Simulation summary

Task: estimate the PBEsol result for Cs2NpCl6 (Fm-3m).
Answer: νH 0.298, polycrystalline longitudinal sound velocity 2.017 km s⁻¹, isotropic aggregate VS 1.082 km s⁻¹ and θD from elastic constants 113.0 K

Task: estimate the PBEsol result for rhombohedral Pd3InSnBi (R3).
Answer: ΔEf -0.3 eV/atom

Task: estimate the LAK result for trigonal NbW3SSe7 (P3m1).
Answer: density of states within about 0.4 eV of the Fermi energy 0.216 states/eV per atom

Q: What does PBEsol+DMFT give for orthorhombic VRuCoSi3 (Pmm2)?
A: The calculated energy gap is 0.0 eV.

Q: What does rVV10 give for monoclinic NiNb2Se6 (C2/m)?
A: The average nearest-neighbor distance at the 4-coordinate Ni site is 2.360 Å.

Q: What does MS1 give for Zn8Sn (I4/mmm)?
A: The density of states within about 0.2 eV of the Fermi energy is 0.279 states/eV per atom.

Task: estimate the GW (G0W0 from r2SCAN) result for orthorhombic MgCd2Hg2Te5 (Imm2) (+3% (001) biaxial strain).
Answer: calculated lowest direct bandgap 0.825 eV

Q: What does r2SCAN+D3(BJ) give for monoclinic C2H6Hg (P2_1/c) (+1.12% [001]/[010] shear strain)?
A: The energy relative to the unstrained structure is 0.023 meV atom⁻¹ and the shear stress is 0.073 GPa.

Task: estimate the MACE-MPA-0+D3(BJ) (machine-learned potential) result for monoclinic Cs2Cu2HfSe4 (C2).
Answer: isotropic aggregate VS 1.533 km s⁻¹ and θD from elastic constants 167.0 K

Task: estimate the HSE06 result for tetragonal Mo5Ge3 (I4/mcm) (-0.75% strain applied along the [001] axis).
Answer: calculated energy gap 0.0 eV
Experiment gives unstrained Mo5Ge3 (I4/mcm) a band gap of 0 eV (metallic, no gap).

Task: estimate the PBEsol result for tetragonal MgHfO3 (P4mm).
Answer: volume 13 Å^3/atom

Q: What does PBEsol give for tetragonal CuAl2PSe2 (I-4m2)?
A: The orientationally averaged effective hole mass (harmonic average) is 0.408 m0, the GH is 33.04 GPa, the Young's modulus (Voigt–Reuss–Hill average) is 86.86 GPa, the C11 is 133.0 GPa and the C12 is 39.93 GPa.

Task: estimate the PBEsol result for monoclinic Ca2Fe2N3 (C2/m).
Answer: volume 12 Å^3/atom

Q: What does HSE06 give for monoclinic LaSc3As4Se4 (Pm) (in the unit cell of LaSc3As4Te4)?
A: The average nearest-neighbour interatomic distance is 2.804 Å and the average nearest-neighbor distance at the 7-coordinate Se site is 3.132 Å.

Task: estimate the PBEsol result for monoclinic Ba2BiTaO6 (C2/m) (-1.5% strain applied along the [010] axis).
Answer: energy relative to the unstrained structure 1.793 meV atom⁻¹ and uniaxial stress (+ tensile, − compressive) -2.307 GPa

Task: estimate the HSE06 result for CrSI (Pmmn).
Answer: calculated energy gap 1.3 eV

Q: What does MACE-MPA-0+D3(BJ) (machine-learned potential) give for monoclinic CuNbO3 (P2_1/c) (remark: without LO-TO splitting)?
A: The maximum zone-center phonon frequency (no LO-TO splitting) is 769 cm⁻¹.

Task: estimate the PBEsol result for Rh5Cu2 (Immm) (+1.2% uniaxial strain along [001]) (remark: doubtful: the average over energy may be far from the value at the Fermi level itself, and can even change the other way).
Answer: density of states within about 0.2 eV of the Fermi energy 1.293 states/eV per atom

Q: What does PBEsol give for RbKPb2P2 (P3m1)?
A: The volume is 32 Å^3/atom.

Q: What does rVV10 give for rhombohedral Sn3Te4 (R-3m)?
A: The volume is 34 Å^3/atom.

Q: What does SevenNet-0 (machine-learned potential) give for cubic LiMg2La (Fm-3m)?
A: The volume is 27 Å^3/atom.

Task: estimate the LAK result for orthorhombic PtAgCuAl (Pmmm) (+2.25% [010]/[100] shear strain).
Answer: calculated energy gap 0.0 eV

Q: What does EV93 give for Rb2Cu2STe (Amm2)?
A: The relative permittivity εr (electronic contribution, averaged over directions) is 4.042 and the mean long-wavelength refractive index is 2.011.

Task: estimate the HSE06 result for semseyite (Pb9Sb8S21).
Answer: calculated energy gap 2.3 eV
Experimentally, it has a band gap of 1.5 eV (powder, diffuse reflectance absorption edge).

Task: estimate the HSE06 result for rhombohedral ordered Sn0.4Si0.2Ge0.4 (R3m) (+2.4% (0001) biaxial strain) (remark: doubtful).
Answer: calculated energy gap 0.3 eV

Q: What does Stillinger-Weber (force field) give for trigonal Zn3Se2Te (P3m1)?
A: The lowest optical-branch frequency at the BZ center (negative for an imaginary mode) is 61.52 cm⁻¹.

Task: estimate the MACE-MPA-0 (machine-learned potential) result for monoclinic Zn2SnO4 (C2/m).
Answer: volume 13 Å^3/atom

Q: What does LDA give for tetragonal MgCu2TiTe4 (I-4)?
A: The ΔEf is -0.2 eV/atom.

Task: estimate the PBEsol result for rhombohedral Ni3In2Se2 (R-3m).
Answer: reflectivity at 589 nm 46.04 %, refractive index at a wavelength of 589 nm 3.077, optical extinction coefficient at a wavelength of 589 nm 2.487, refractive index at a wavelength of 193 nm 1.271 and optical extinction coefficient at a wavelength of 193 nm 2.295

Task: estimate the PBEsol result for orthorhombic RuCo4Ag3 (Pmmm).
Answer: density of states within about 0.2 eV of the Fermi energy 1.268 states/eV per atom, spin polarisation near the Fermi level -54.19 % and max. atomic spin moment ms 1.719 μB

Q: What does SevenNet-l3i5 (machine-learned potential) give for Ca2TiO3F2 (P4/nmm)?
A: The ΔEf is -3.4 eV/atom.

Q: What does HSE06 give for trigonal BaVAsO6 (P312)?
A: The volume is 14 Å^3/atom.